Simulation summary

LDA predicts that the (001) surface of AlGa$_3$Zr$_3$ in C2/m (12.6 Å film) has a work function of 3.8 eV.

r²SCAN+D3(BJ) predicts that the (100) surface of Al$_2$MgBaSi in Imm2 (9.0 Å film) has a work function of 3.0 eV.

HISS predicts that the (101) surface of gamma-CuTi-type AgTi (5.4 Å film) has a work function of 3.8 eV.

v2-sregTM predicts that a 2D slab of VSe$_2$ in Cmce (4 layers) has a work function of 5.5 eV. In experiments on VSe2 (P-3m1), the work function is 5 eV (film, 1 layer, 300 K, synchrotron photoemission).

HSE gives the (100) surface of AlIr$_2$HfSr in I$\bar{4}$m2 (4.2 Å film) a work function of 3.2 eV.

LDA predicts that the (100) surface of AgCuHgSiS4 in I-4 (11.0 Å film) has a work function of 5.7 eV.

rVV10 predicts that the (110) surface of Rh$_2$NbCa in P4/mmm (8.9 Å film) has a work function of 3.8 eV.

r²SCAN-L gives the (110) surface of Sc$_3$Se$_2$S$_2$ in C2/m (7.0 Å film) a work function of 3.9 eV.

HSE12s predicts that a (100) film of TiAu (about 14 Å thick, with Pt for the outermost Au) (remark: doubtful) has a work function of 4.2 eV.

GGA-PBEsol gives the (001) surface of Sn$_2$In$_5$ in C2/m (7.4 Å film) a work function of 4.1 eV.

vdW-DF2 predicts that the (101) surface of Ni$_2$PdTi$_3$ in P4/mmm (10.8 Å film) has a work function of 4.0 eV.

HSE predicts that the (101) surface of LaNi4Ge2 in I4/mcm (7.8 Å film) has a work function of 3.5 eV.